Calculated properties

compound  symmetry  theory  volume per atom [Å^3/atom]  measured
NaPt<sub>3</sub>O<sub>4</sub>  Pm-3n  r2SCAN  12  volume 11.51 Å³/atom (diffraction)